Formula	Symmetry	Case	Functional	Remark	Result	lab value
Cu8AuPd5	#38	-	MACE-MPA-0 (machine-learned potential)	doubtful: it relaxed to a cell whose proportions differ from the given one's by over 8%	V/N 14 A^3/atom	-
AuPt4Mn5	#123	-	LDA	not the ground state; doubtful	spin polarization near E_F -39.86 %	-
NiAu4	Immm	on the lattice of PdAu4	LDA (VWN)	-	DOS within ~0.2 eV of E_F 0.623 states/eV per atom	-
AlB2-type CrB2	P6/mmm	+0.5% uniaxial strain along [0001]	PBEsol	-	mean transverse strain ε_trans -0.093 %	-
ZnHgCd2S4	#1	-	SevenNet-0 (machine-learned potential)	-	V/N 25 A^3/atom	-
IrRe3	Pm-3m	-	PBEsol	-	isotropic aggregate V_P 5.680 km s⁻¹; transverse acoustic velocity v_T in polycrystalline form 3.230 km s⁻¹; θ_D from elastic constants 439.7 K	-
AlGaIr4Ni2	#123	-	LDA	doubtful	single-crystal elastic constant C44 180.3 GPa; Poisson's ratio ν_H in the Hill approximation 0.363; isotropic aggregate V_P 5.005 km s⁻¹; transverse acoustic velocity v_T in polycrystalline form 2.322 km s⁻¹; θ_D from elastic constants 334.4 K	-
Al2Ti	#141	+1.5% (001) biaxial strain, out-of-plane dimension fixed	rMS-RPBEl	-	calculated band gap E_g 0.0 eV	-
C10H3Br2Cl2IN2	#1	-	HISS	doubtful	average electron effective mass 4.09 m_e	-
tetragonal molybdenum dioxide	-	ε_biax = -1.5% in the (110) plane	PBEsol	-	DOS within ~0.2 eV of E_F 0.820 states/eV per atom; spin polarization near E_F 17.91 %; largest local spin magnetic moment μ_spin 0.870 μB	-
InRhPu	#189	-	PBEsol	not the ground state	V/N 21 A^3/atom	-
titanium diselenide (TiSe2)	#186	ε_biax = +1.6% in the (0001) plane	HSE06+D3(BJ)	doubtful	calculated smallest valence-to-conduction band gap at the same k-point 0.671 eV	TiSe2 (P-3c1): band gap = 0.11 eV (film, 2 layers, 10 K, ARPES)
Mo2NbO8	#12	-	r²SCAN	doubtful: it includes the strain energy of another functional's geometry	formation energy per atom -2.3 eV/atom	-
ZnPbSSe	#186	-	BEEF-vdW	-	V/N 30 A^3/atom	-
NiY2O4	#139	-	HSE06	-	magnetization M 0.0 μB per atom	-
Sn2CdMgO4	#25	-	TASK	-	onset energy of strong light absorption (abs. coeff. 10/μm) 2.006 eV; spectral reflectance at 589 nm 18.34 %; refractive index n (λ = 589 nm) 2.369; k at 589 nm 0.502; refractive index n (λ = 193 nm) 1.711; k at 193 nm 0.891	-